{"formula": "Fe7O9", "sg": "C2/m", "xc": "r2SCAN+U", "volume [Å^3/atom]": 10.0}
{"formula": "Co3Pt", "sg": "I4/mmm", "xc": "r2SCAN meta-GGA", "volume [Å^3/atom]": 12.1}
{"formula": "Hf2V2C3", "sg": "C2/m, No. 12", "xc": "r2SCAN meta-GGA", "volume [Å^3/atom]": 12.1}
{"formula": "K2NaInAs2", "sg": "Ibam, No. 72", "experiment": "volume 29.26 Å³/atom (diffraction)", "xc": "DFT (PBE)", "volume [Å^3/atom]": 30.3}
{"formula": "YFe6Co7", "sg": "R-3c, No. 167", "xc": "r2SCAN meta-GGA", "volume [Å^3/atom]": 12.9}
{"formula": "HgGa2CrCl8", "sg": "P-4, No. 81", "xc": "r2SCAN+U", "volume [Å^3/atom]": 29.5}
{"formula": "RbIF8", "sg": "I4mm", "xc": "r2SCAN meta-GGA", "volume [Å^3/atom]": 15.6}
{"formula": "LaSe3", "sg": "Pm-3m", "xc": "DFT (PBE)", "volume [Å^3/atom]": 23.7}
{"formula": "ZrTiAl", "sg": "P63/mmc, No. 194", "xc": "r2SCAN meta-GGA", "volume [Å^3/atom]": 18.5}
{"formula": "LiFeSiO4", "sg": "Pc, No. 7", "xc": "r2SCAN+U", "volume [Å^3/atom]": 11.9}
{"formula": "MnCuSn", "sg": "P4/nmm", "xc": "r2SCAN meta-GGA", "volume [Å^3/atom]": 17.5}
{"formula": "LaRh2O6", "sg": "P-31m", "xc": "r2SCAN meta-GGA", "volume [Å^3/atom]": 13.3}
{"formula": "BaGeO3", "sg": "P212121", "xc": "DFT (PBE)", "volume [Å^3/atom]": 17.7}
{"formula": "Gd3SbO3", "sg": "C2/m, No. 12", "experiment": "volume 19.30 Å³/atom (293 K, diffraction)", "xc": "DFT (PBE)", "volume [Å^3/atom]": 19.6}
{"formula": "Ta4WOsTe2", "sg": "P4mm", "xc": "r2SCAN+rVV10", "volume [Å^3/atom]": 19.6}
{"formula": "ScSb (scandium antimonide)", "sg": "P63/mmc, No. 194", "case": "nonmagnetic calculation", "experiment": "ScSb (Fm-3m): volume 24.87 Å³/atom (diffraction)", "xc": "DFT (PBE)", "volume [Å^3/atom]": 26.1}